Computed values

[optB88-vdW] K3SmAs2S8 (space group C2/c): formation energy from the elements = -1.01 eV atom⁻¹
[RPBE] hexagonal La2O2S (space group P-3m1): formation energy from the elements = -3.03 eV atom⁻¹ [experimental value: formation enthalpy = -1724 kJ/mol, or -3.573 eV/atom (powder, average of compiled experimental values)]
[SCAN] CuMnO2 (space group C2/m): formation energy from the elements = -1.52 eV atom⁻¹
[RPBE] NiSO4·H2O (space group C2/c): formation energy from the elements = -0.97 eV atom⁻¹
[PBE] Au2Sc (space group I4/mmm): formation energy from the elements = -0.83 eV atom⁻¹ [experimental value: formation enthalpy = -250.2 kJ/mol, or -0.8644 eV/atom (high-temperature direct synthesis calorimetry)]
[BLYP] 1T-titanium(IV) selenide (remark: it relaxed far from the starting structure): formation energy from the elements = -1.15 eV atom⁻¹
[PBE+D3] orthorhombic divanadium pentoxide (space group Pmmn): formation energy from the elements = -2.24 eV atom⁻¹ [experimental value: formation enthalpy = -373 kcal/mol (298 K)]
[r2SCAN0] Tl2CeP2S7 (space group P21/c): formation energy from the elements = -1.00 eV atom⁻¹
[B3LYP] HgBaS2 (space group Pmc21): formation energy from the elements = -1.32 eV atom⁻¹
[OFR2] monoclinic Ni3Ta: formation energy from the elements = -0.37 eV atom⁻¹
[r2SCANh] L12 Rh3Ta: formation energy from the elements = -0.74 eV atom⁻¹
[PET-OMATPES (a learned potential that was trained on r2SCAN), at its own relaxed structure and not DFT's] wolframite nickel tungsten oxide: formation energy from the elements = -1.94 eV atom⁻¹ [experimental value: formation enthalpy = -270.9 kcal/mol (298 K)]
[SCAN] InCsCl3 (space group I4/m): formation energy from the elements = -1.74 eV atom⁻¹
[r2SCAN+D4] alpha-CoI2 (space group P-3m1): formation energy from the elements = -0.25 eV atom⁻¹ [experimental value: formation enthalpy = -88.7 kJ/mol (298 K)]
[BEEF-vdW] Ga3Pr3Ge2O10S3 (space group P-62c): formation energy from the elements = -2.13 eV atom⁻¹
[RPBE] CdBiO2Cl (space group P21/m) (remark: it relaxed far from the starting structure): formation energy from the elements = -1.12 eV atom⁻¹
[vdW-DF3-opt2] Heusler Rh2MnGe (space group Fm-3m): formation energy from the elements = -0.41 eV atom⁻¹
[revTPSS] Ru2USi2 (space group I4/mmm): formation energy from the elements = -0.70 eV atom⁻¹
[PBE0] iron monoaluminide (FeAl) (space group Pm-3m): formation energy from the elements = -0.19 eV atom⁻¹ [experimental value: formation enthalpy = -50 kJ/mol (thermochemical measurement)]
[optB88-vdW] In5CoCe (space group P4/mmm): formation energy from the elements = -0.25 eV atom⁻¹
[r2SCAN, corrected for spin-orbit coupling] δ-tungsten monocarbide: formation energy from the elements = -0.15 eV atom⁻¹ [experimental value: formation enthalpy = -41 kJ/mol (simple hexagonal metal sublattice, 298 K)]
[optB86b-vdW] ordoñezite (zinc antimonate): formation energy from the elements = -1.52 eV atom⁻¹
[r2SCANh] Pb2RbCl5 (space group P21/c): formation energy from the elements = -1.64 eV atom⁻¹
[B3LYP] ZrBa2S4 (space group I4/mmm): formation energy from the elements = -2.21 eV atom⁻¹